Computed values

formula & space group & system & theory & result & measured \\
\hline
orthorhombic scandium diboride (ScB$_2$) & #65 & - & PBEsol & average volume per atom 9.8 A^3/atom & ScB2 (P6/mmm): volume = 10.08 Å³/atom (diffraction) \\
trigonal ordered Ga$_{0.5}$Al$_{0.5}$As & #156 & (11$\bar{2}$0) surface, film 6.1 angstroms in thickness & PBE & computed energy gap 0.94 eV & - \\
orthorhombic ordered MoAs$_{0.5}$P$_{0.5}$ & #26 & - & PBE+rVV10L & computed energy gap 0.00 eV & - \\
rock-salt PbTe & Fm-3m & (110) surface, 11.4 Å film & PBEsol & ionization potential (IP) 4.55 eV & PbTe (Fm-3m): ionisation energy = 4.9 eV (photoemission threshold) \\